Computed values

formula  space group  system  method  result  observed
ordered GeS₀.₂₅Se₀.₂₅Te₀.₅  I-42m  -  r2SCAN meta-GGA  near-Fermi-level density of states (DOS, window half-width ≈ 0.2 eV) 0.381 states/eV per atom  -
In$_{3}$Ga$_{3}$P$_{5}$As  P3m1, trigonal  uniaxial strain ε = -2% along [1$\bar{1}$00]  HSE06@PBE  computed direct band gap 1.285 eV  -
Pb$_{7}$STe$_{6}$  C2/m, monoclinic  -  HSE06 hybrid DFT  computed direct band gap 1.065 eV  -
orthorhombic SrMoO$_{3}$  -  uniaxial strain ε = +1.5% along [001]  DFT (PBEsol)  lattice parameter a 5.541 Å; lattice parameter b 7.878 Å; lattice constant c 5.672 Å; D$_{calc}$ 6.212 g/cm^3; mean nearest-neighbour distance 2.128 Å; minimum first-shell distance around Mo 1.972 Å  unstrained SrMoO3 (cubic perovskite, Pm-3m): density = 6.127 g/cm³ (theoretical density)
CrPt$_{6}$Sn  P4/mmm, tetragonal  same cell size and shape as CrRh$_{6}$Sn  DFT (PBEsol)  mean nearest-neighbour distance 2.661 Å; mean Pt-site bond distance (CN = 12) 2.702 Å  -
rutile-type NiF$_{2}$  -  -  DFT (PBEsol)  largest local magnetic moment (spin contribution) 1.614 μB  ordered moment = 2 μB (rutile, for Ni)
C$_{4}$Cl$_{4}$S$_{3}$  P$\bar{1}$, triclinic  at 1 GPa  HSE06+D3  average electron effective mass 1.33 m₀  -
Li2Ge2S3  C2/m  -  PET-MAD-S 1.6 (machine-learned potential)  lowest zone-center optical phonon frequency (negative if imaginary) -110.0 cm^-1  -
KNa4Br5  Immm  -  HISS+SOC  computed E$_{gap}$ 5.63 eV  -
Ag$_{2}$SiTe$_{3}$  Imm2, orthorhombic  uniaxial strain ε = -0.75% along [100]  HSE06 hybrid DFT  computed E$_{gap}$ 0.00 eV  -
Ni$_{2}$CuAl$_{4}$  I4/mmm, tetragonal  -  HSE06 hybrid DFT  formation energy -0.21 eV per atom  -
CBr2Se4  Pna21  -  HSE06+D3  lattice parameter a 21.28 Å; lattice parameter b 4.428 Å; lattice constant c 8.564 Å; D$_{calc}$ 4.014 g/cm^3; mean nearest-neighbour distance 2.114 Å  a = 21.169, b = 4.176, c = 8.496 Å (diffraction, on the paper's own axes)